Computed values

Q: What does evGW0 from r2SCAN give for kröhnkite-type Na2Cd(SO4)2·2H2O?
A: The least direct gap by evGW0 is 8.47 eV.

Q: What does evGW0 from r2SCAN give for Bi1 Br6 Cs2 Tl1 (No. 12)?
A: The least direct gap by evGW0 is 5.32 eV.

Task: estimate the evGW0 from r2SCAN result for Ge1 Hf2 O6 (No. 15).
Answer: least direct gap by evGW0 6.47 eV

Q: What does evGW0 from PBE give for β-PbO (Pbcm)?
A: The least direct gap by evGW0 is 3.37 eV.
As measured, PbO (P4/nmm) has a smallest direct gap of 2.84 eV (300 K, optical absorption).